- zinc-blende CdTe: DFT (LDA) cell volume per atom 34 A^3/atom; vs measured: volume = 34.01 Å³/atom (diffraction)
- Be<sub>2</sub>RbBO<sub>3</sub>F<sub>2</sub> (R32, rhombohedral), -3.6% biaxial strain parallel to (0001): PET-OMat-S+D3(BJ) (machine-learned potential) cell volume per atom 12 A^3/atom; vs measured: unstrained Be2RbBO3F2 (R32): volume = 12.53 Å³/atom (293 K, diffraction)
- SnSi<sub>2</sub> (P6/mmm, hexagonal): MACE-MPA-0 (machine-learned potential) cell volume per atom 21 A^3/atom
- Hg<sub>2</sub>CdTe<sub>3</sub> (C2, monoclinic), +1.5% axial strain in the [100] direction: DFT (LDA) cell volume per atom 29 A^3/atom
- Sr2MoCrO6 (P-1): PBE+U cell volume per atom 13 A^3/atom
- omega-phase Nb: rev-vdW-DF2 cell volume per atom 18 A^3/atom; vs measured: Nb (Im-3m): volume = 18.07 Å³/atom (diffraction)
- CuPt-ordered GaInSb<sub>2</sub> (R3m, rhombohedral), at 2 GPa: DFT (r2SCAN) cell volume per atom 31 A^3/atom
- CSi3 (P3m1): DFT (PBE) cell volume per atom 15 A^3/atom